rhombohedral PbCdSe₂ (space group #160)
functional: PBE
electron effective mass: 0.27 mₑ

TaTiCN (space group P4/mmm)
functional: r2SCAN
near-Fermi-level density of states (DOS, window half-width ≈ 0.2 eV): 0.333 states/eV per atom
⟨v_F⟩: 8.328 10⁵ m/s

rhombohedral PbZn₄SeTe₄ (space group #160)
functional: r2SCAN
formation energy per atom: -0.51 eV per atom

ordered Cd₀.₅Zn₀.₅Br₂, 2D sheet
functional: GLLB-SC
calculated smallest valence-to-conduction band gap at the same k-point: 5.431 eV

W3TaS7Se (space group P3m1), on the lattice of W3VS7Se
functional: PBE+rVV10L
near-Fermi-level density of states (DOS, window half-width ≈ 0.4 eV): 0.182 states/eV per atom

tetragonal ordered Mg₀.₅Cd₀.₅Te (space group #115)
functional: revPBE
formation energy per atom: -0.67 eV per atom

tetragonal ordered InP₀.₅As₀.₅ (space group #115)
functional: PBE+D3(BJ)
remark: doubtful: so small a gap may close between the k-points
calculated band-gap energy: 0.08 eV

Sr2ZrRuO6 (space group I4/m), +1% biaxial strain in the (001) plane
functional: LDA
calculated band-gap energy: 0.00 eV

rhombohedral PbSi₅N₈ (space group #166), (0001) plane strained biaxially by +3%
functional: GFN1-xTB (tight binding)
volume per atom: 10.2 Å³ per atom

monoclinic MgSiO₃ (space group #12), (001) plane strained biaxially by +2%
functional: LDA
calculated smallest valence-to-conduction band gap at the same k-point: 4.071 eV
measured: unstrained MgSiO3 (enstatite, Pbca): band gap 8.8 eV (300 K, normal-incidence specular reflectance)

SnGeSi2O8 (space group Imm2), +1.5% uniaxial strain along [010]
functional: optB88-vdW
calculated band-gap energy: 2.16 eV

NbMoS3Se (space group P3m1)
functional: GFN1-xTB (tight binding)
remark: without LO-TO splitting
highest Γ-point phonon frequency: 390 cm-1

monoclinic SnPSe₃ (space group #14), uniaxially strained by -1% along [100]
functional: HSEsol
calculated band-gap energy: 1.89 eV
measured: unstrained SnPSe3 (P21/c): band gap 1.73 eV (single crystal)

monoclinic ordered In₀.₇₅Al₀.₂₅P (space group #8)
functional: GW (G0W0 from PBE)
calculated smallest valence-to-conduction band gap at the same k-point: 1.732 eV
measured: In0.75Al0.25P (alloy, P63mc): band gap 2.05 eV (nanostructure, 300 K, cathodoluminescence)

CrAl5 (space group P6322), -0.75% biaxial strain in the (0001) plane
functional: MACE-MPA-0 (machine-learned potential)
strain energy per atom: 0.978 meV/atom
average in-plane normal stress (+ tensile, − compressive): -1.461 GPa

trigonal ordered ZnS₀.₅Te₀.₅ (space group #156)
functional: PW91
volume per atom: 24.6 Å³ per atom